wurtzite aluminum antimonide was studied in LDA, where its elastic constant C13 equals 26.97 GPa, its elastic constant C33 equals 119.0 GPa, its elastic constant C44 equals 25.38 GPa, its Poisson's ratio (Hill average) equals 0.265, its Vickers hardness (empirical estimate) equals 4.755 GPa and its longitudinal speed of sound in a polycrystal equals 4.755 km/s. As measured, AlSb (F-43m) has a Poisson's ratio of 0.268 (isotropic average of measured elastic constants) and a longitudinal speed of sound of 4.91 km/s. As measured, AlSb (zinc blende, F-43m) has a microindentation hardness of 400 kgf/mm², or 3.92 GPa (20 g load, PMT-3 microhardness tester). Within GGA-PBEsol, lithium scandate [P4<sub>1</sub>2<sub>1</sub>2] is found to have an elastic constant C13 of 58.70 GPa, an elastic constant C33 of 123.6 GPa, an elastic constant C44 of 30.10 GPa and a Poisson's ratio (Hill average) of 0.372. GaInS<sub>2</sub> [P-6m2] was studied in PBE+D3(BJ), where its elastic constant C13 equals 12.08 GPa, its elastic constant C33 equals 37.94 GPa and its elastic constant C44 equals 10.44 GPa. Within LDA, Sc<sub>2</sub>O<sub>2</sub>Se [I4/mmm] is found to have an elastic constant C13 of 47.47 GPa, an elastic constant C33 of 200.8 GPa, an elastic constant C44 of 11.17 GPa and a Poisson's ratio (Hill average) of 0.339. Within GGA-PBEsol, PbGeC2 [P-4m2] is found to have an elastic constant C13 of 95.13 GPa, an elastic constant C33 of 224.9 GPa, an elastic constant C44 of 117.0 GPa, a Poisson's ratio (Hill average) of 0.225, a longitudinal speed of sound in a polycrystal of 5.551 km/s and a transverse speed of sound in a polycrystal of 3.305 km/s. Within PET-OMat-S (machine-learned potential), rutile germanium dioxide is found to have an elastic constant C13 of 145.9 GPa, an elastic constant C33 of 490.1 GPa and an elastic constant C44 of 133.8 GPa. Experimentally, it has a C13 of 187.4 GPa (single crystal, ultrasonics), a C33 of 599.4 GPa (single crystal, ultrasonics) and a C44 of 161.5 GPa (rutile structure, 298 K). Within GGA-PBEsol, MgCd<sub>5</sub>S<sub>5</sub>Se [P31m] is found to have an elastic constant C13 of 43.17 GPa, an elastic constant C33 of 90.78 GPa, an elastic constant C44 of 14.76 GPa, a Poisson's ratio (Hill average) of 0.369, a longitudinal speed of sound in a polycrystal of 4.200 km/s and a transverse speed of sound in a polycrystal of 1.914 km/s. Al<sub>5</sub>P<sub>4</sub>As [I-4] was studied in GGA-PBEsol, where its elastic constant C13 equals 63.90 GPa, its elastic constant C33 equals 123.8 GPa and its elastic constant C44 equals 57.93 GPa. AlTa [R-3m] was studied in GGA-PBE, where its elastic constant C13 equals 67.50 GPa, its elastic constant C33 equals 304.6 GPa and its elastic constant C44 equals 30.52 GPa. BaCaO2 [P-6m2] was studied in GGA-PBEsol, where its elastic constant C13 equals 36.01 GPa, its elastic constant C33 equals 232.8 GPa and its elastic constant C44 equals 20.93 GPa. Ca<sub>2</sub>BrI<sub>3</sub> [P3m1] was studied in PBE+D3(BJ), where its elastic constant C13 equals 7.81 GPa, its elastic constant C33 equals 18.85 GPa, its elastic constant C44 equals 5.45 GPa and its Poisson's ratio (Hill average) equals 0.271. Within GGA-PBE, ZnCd<sub>2</sub>SSe<sub>2</sub> [I-4m2] is found to have an elastic constant C13 of 43.68 GPa, an elastic constant C33 of 68.19 GPa, an elastic constant C44 of 26.81 GPa, a Poisson's ratio (Hill average) of 0.333, a longitudinal speed of sound in a polycrystal of 3.901 km/s and a transverse speed of sound in a polycrystal of 1.951 km/s.